{"formula": "NbWCo4", "sg": "F-43m", "xc": "PBEsol", "lattice constant a [angstrom]": 6.585, "D_calc [g/cm³]": 11.92, "mean distance to the closest neighbouring atom [angstrom]": 2.458, "shortest Co–X distance (X in the first shell) [angstrom]": 2.322, "distance from cobalt to the furthest atom in its first coordination sphere [angstrom]": 2.334}
{"formula": "cadmoselite (CdSe)", "experiment": "volume = 28.05 Å³/atom (diffraction)", "xc": "AM05", "average volume per atom [Å^3/atom]": 28.6}
{"formula": "CuInTe2", "sg": "P4/mmm", "experiment": "CuInTe2 (I-42d): formation enthalpy = -107.1 kJ/mol, or -0.2775 eV/atom", "xc": "PET-MAD-S 1.6 (machine-learned potential)", "E_f [eV per atom]": -0.09}
{"formula": "LaGeSn", "sg": "I-4m2", "xc": "MACE-MPA-0 (machine-learned potential)", "average volume per atom [Å^3/atom]": 27.6}
{"formula": "MgZnO2", "sg": "P-6m2", "case": "-1.5% biaxial strain in the (10-10) plane", "xc": "rigid-ion Morse (force field)", "average volume per atom [Å^3/atom]": 10.9}
{"formula": "ReSTe", "sg": "P-6m2", "xc": "PBE", "remark": "doubtful: it includes the strain energy of another functional's geometry", "E_f [eV per atom]": 0.07}
{"formula": "NbWSe2Te2", "sg": "P-6m2", "case": "-1.5% uniaxial strain along [11-20]", "xc": "LDA", "average volume per atom [Å^3/atom]": 22.0}
{"formula": "rock-salt AlAs", "sg": "Fm-3m", "experiment": "AlAs (F-43m): bulk modulus = 75.3 GPa", "xc": "PBE", "bulk elastic modulus [GPa]": 82}
{"formula": "CdZnSSe", "sg": "Pmm2", "case": "+1% biaxial strain in the (010) plane", "xc": "PBE", "remark": "without LO-TO splitting", "ω_max(Γ) [cm-1]": 251}
{"formula": "delafossite AgInO2", "sg": "R-3m", "experiment": "volume = 14.63 Å³/atom (diffraction)", "xc": "LAK", "average volume per atom [Å^3/atom]": 15.4}
{"formula": "GePb3", "sg": "P-4m2", "xc": "PBE", "lattice constant a [angstrom]": 4.740, "D_calc [g/cm³]": 7.476, "mean distance to the closest neighbouring atom [angstrom]": 2.881}
{"formula": "HfTiSe2Te2", "case": "2D form, +1.5% uniaxial strain along a shortest lattice vector", "xc": "r2SCAN", "remark": "doubtful", "electronic DOS in a window of about ±0.2 eV centered on the Fermi energy [states/eV per atom]": 0.209}
{"formula": "CsCo2As2", "sg": "I4/mmm", "xc": "MS2", "electronic DOS in a window of about ±0.2 eV centered on the Fermi energy [states/eV per atom]": 0.337}
{"formula": "TaTiN2", "sg": "Cm", "case": "Imm2 order with 62% unlike pairs", "xc": "BLYP", "calculated VBM–CBM gap [eV]": 0.00}
{"formula": "IrPt3Ge2Si2", "sg": "Pm", "case": "+1% biaxial strain in the (001) plane", "xc": "PBE", "average volume per atom [Å^3/atom]": 16.0}
{"formula": "β-Si3N4", "case": "+2.25% biaxial strain in the (0001) plane", "xc": "PET-OMat-S (machine-learned potential)", "ΔE vs. the undeformed cell [meV/atom]": 17.22, "average in-plane stress (tensile positive) [GPa]": 11.24}